* CdCl2-type Cl<sub>2</sub>Co: LDA maximum local spin moment 2.378 μ_B, G<sub>H</sub> 11.66 GPa, E<sub>VRH</sub> 31.70 GPa, second-order elastic constant C<sub>11</sub> 74.89 GPa, second-order elastic constant C<sub>12</sub> 51.12 GPa, second-order elastic constant C<sub>13</sub> 18.91 GPa [lab value: ordered moment 3 μB (for Co, neutron diffraction)]
* AsB<sub>3</sub>Ga<sub>3</sub>N<sub>5</sub> (space group P3m1), at a pressure of 2 GPa: r2SCAN+rVV10 cell volume per atom 10 Å³/atom
* CNNb<sub>2</sub> (space group Pmm2), (100) biaxial strain, ε = -1%: SevenNet-l3i5 (machine-learned potential) (remark: without LO-TO splitting) ω<sub>max</sub>(Γ) 602 1/cm
* ordered Ta<sub>0.5</sub>Nb<sub>0.5</sub>Ru (space group P4/mmm), (100) biaxial strain, ε = -3%: GGA-PBEsol electronic density of states near the Fermi level (within about 0.2 eV) 1.048 states/eV per atom, avg. in-plane stress (+ = tension) -10.24 GPa
* As<sub>2</sub>Ge<sub>2</sub>Te<sub>5</sub> (space group P-3m1), +4.5% (0001) biaxial strain, out-of-plane dimension fixed: rev-vdW-DF2 mean nearest-neighbour (NN) spacing 2.985 Å, smallest first-neighbour distance of tellurium 2.916 Å, largest Te–ligand distance in the first coordination shell 3.103 Å
* B<sub>2</sub>BaRh<sub>2</sub> (space group I4/mmm): GGA-PBEsol electronic density of states near the Fermi level (within about 0.2 eV) 0.249 states/eV per atom
* rock-salt NZr (space group Fm-3m): r²SCAN cell volume per atom 12 Å³/atom [lab value: volume 11.99 Å³/atom (diffraction)]
* MoN<sub>2</sub>Ti (space group Cc), (100) biaxial strain, ε = -0.75%: r²SCAN cell volume per atom 10 Å³/atom
* CoInMnNb (space group F-43m): SevenNet-l3i5 (machine-learned potential) lowest optical phonon frequency at Γ (imaginary shown as negative) 129.1 1/cm
* AuIn<sub>8</sub>Pd (space group C222): vdW-DF-C09 electronic density of states near the Fermi level (within about 0.2 eV) 0.442 states/eV per atom
* ZnNSe3 (space group C2/m): PBE+D3(BJ) density ρ 5.420 g cm⁻³, mean nearest-neighbour (NN) spacing 2.024 Å, unit-cell edge length a 5.910 Å, lattice parameter b 10.19 Å, c-axis lattice parameter 6.794 Å, conventional unit-cell parameter β 108.7 degrees
* S<sub>4</sub>SnV (space group P3m1), (0001) biaxial strain, ε = -2.25%: LDA maximum local spin moment 1.221 μ_B
* MoSb (space group P6<sub>3</sub>/mmc): GGA-PBEsol (remark: doubtful) cell volume per atom 21 Å³/atom
* Bi<sub>2</sub>Na<sub>2</sub>O<sub>3</sub>S (space group Imm2): revPBE+D3(BJ) theoretical VBM–CBM gap 1.7 eV
* Ge: PW91 G<sub>H</sub> 41.94 GPa, E<sub>VRH</sub> 101.9 GPa, energy per atom referenced to the P43212 structure -143.2 meV atom⁻¹, Poisson's ratio (Voigt–Reuss–Hill average) 0.214, empirically estimated Vickers hardness 6.333 GPa, aggregate compressional wave velocity V<sub>P</sub> 4.804 km s⁻¹ [lab value: shear modulus 54.8 GPa, Young's modulus 138 GPa, Poisson's ratio 0.28, microindentation hardness 800 kgf/mm², or 7.85 GPa (single crystal), longitudinal speed of sound 5.41 km/s]
* AgAl5Se8 (space group F-43m), -1.5% biaxial strain in the (001) plane: MACE-MPA-0+D3(BJ) (machine-learned potential) cell volume per atom 21 Å³/atom